{"compound": "PtCuBa₂Ge₆", "space_group": "Amm2, No. 38", "method": "DFT-PBEsol", "Debye temperature from elastic constants [K]": 290.1}
{"compound": "Ga₂Cu₂HfMg", "space_group": "P-3m1, No. 164", "method": "DFT-PBEsol", "density of states N(E) averaged over approximately E_F ± 0.2 eV [states/eV per atom]": 0.274, "Voigt–Reuss–Hill shear modulus [GPa]": 56.48, "polycrystalline Young's modulus (Hill) [GPa]": 140.6, "elastic modulus C11 [GPa]": 224.8, "elastic modulus C12 [GPa]": 66.59, "elastic modulus C13 [GPa]": 36.95}
{"compound": "Ga₃InP₂Sb₂", "space_group": "R3m, No. 160", "system": "[11-20], [1-100] shear strain component = +4.5%", "method": "DFT-PBEsol", "energy difference ΔE with respect to the unstrained lattice [meV per atom]": 5.451, "σ_shear [GPa]": 1.465}
{"compound": "FeO (iron monoxide)", "space_group": "Cmcm, No. 63", "method": "SevenNet-l3i5 (machine-learned potential)", "remark": "doubtful: it relaxed to a cell whose proportions differ from the given one's by over 8%", "atomic volume [A^3/atom]": 12.4, "expt.": "FeO (R-3m): volume = 10.07 Å³/atom (8 K, diffraction)"}